First-principles data

With DFT-PBEsol, we obtain for K4IClBr2 [I-4, No. 82] ((001) plane strained biaxially by +2.25%) (remark: without LO-TO splitting) a highest-frequency Γ mode without LO–TO splitting of 149 1/cm.

With DFT-PBEsol, we obtain for Sr2MgAlIn2 [Cm, No. 8] (remark: without LO-TO splitting) a highest-frequency Γ mode without LO–TO splitting of 238 1/cm.

Calculations on Na2Li2CaP2 [R-3m, No. 166] (-1.6% [1-100] uniaxial strain) with DFT-r2SCAN (remark: without LO-TO splitting) yield a highest-frequency Γ mode without LO–TO splitting of 429 1/cm.

With DFT-r2SCAN, we obtain for Ba2NiLi [R3m, No. 160] (remark: without LO-TO splitting) a highest-frequency Γ mode without LO–TO splitting of 313 1/cm.

Calculations on tetragonal HfO2 ((001) plane strained biaxially by -2.4%) with DFT-r2SCAN (remark: without LO-TO splitting) yield a highest-frequency Γ mode without LO–TO splitting of 740 1/cm. Experimentally, unstrained HfO2 (P21/c) has a highest zone-centre phonon of 773 cm⁻¹ (Raman scattering).

Calculations on AuSn2 [I4/mcm, No. 140] with DFT-HSE06 (remark: doubtful: it relaxed to a cell whose proportions differ from the given one's by over 8%; without LO-TO splitting) yield a highest-frequency Γ mode without LO–TO splitting of 129 1/cm.

With HSE03, we obtain for MgTi5 [P-6m2, No. 187] (at 5 GPa) (remark: without LO-TO splitting) a highest-frequency Γ mode without LO–TO splitting of 305 1/cm.

Calculations on Ti4Ni4In2BiSb [I-4, No. 82] ((001) plane strained biaxially by -0.5%) with DFT-HSE06 (remark: without LO-TO splitting) yield a highest-frequency Γ mode without LO–TO splitting of 270 1/cm.

Calculations on AlSCl [P3m1] (+1.5% uniaxial strain along [1-100]) with HSE06+D3 (remark: without LO-TO splitting) yield a highest-frequency Γ mode without LO–TO splitting of 587 1/cm.

With DFT-PBEsol, we obtain for LiRhF4 [Cmmm, No. 65] (remark: without LO-TO splitting) a highest-frequency Γ mode without LO–TO splitting of 561 1/cm.

Calculations on In2Te5 [C2/m] with HSE06+D3(BJ) (remark: without LO-TO splitting) yield a highest-frequency Γ mode without LO–TO splitting of 211 1/cm.

With DFT-HSE06, we obtain for C40 CrSi2 (remark: without LO-TO splitting) a highest-frequency Γ mode without LO–TO splitting of 511 1/cm. In experiments on CrSi2 (P6222), the highest zone-centre phonon is 456 cm⁻¹ (single crystal, 295 K, circularly polarised Raman).

With DFT-r2SCAN, we obtain for Bi2O2Se [I4/mmm, No. 139] (at 2.5 GPa) (remark: without LO-TO splitting) a highest-frequency Γ mode without LO–TO splitting of 449 1/cm.

With DFT-HSE06, we obtain for NiWSe4 [P2/c] (remark: without LO-TO splitting) a highest-frequency Γ mode without LO–TO splitting of 267 1/cm.

With PET-OMat-S (machine-learned potential), we obtain for AuCu2Sn [I-4m2, No. 119] (remark: without LO-TO splitting) a highest-frequency Γ mode without LO–TO splitting of 156 1/cm.

With DFT-PBEsol, we obtain for Pb2MgSnTe4 [R3m, No. 160] ((11-20) plane strained biaxially by +1%) (remark: without LO-TO splitting) a highest-frequency Γ mode without LO–TO splitting of 197 1/cm.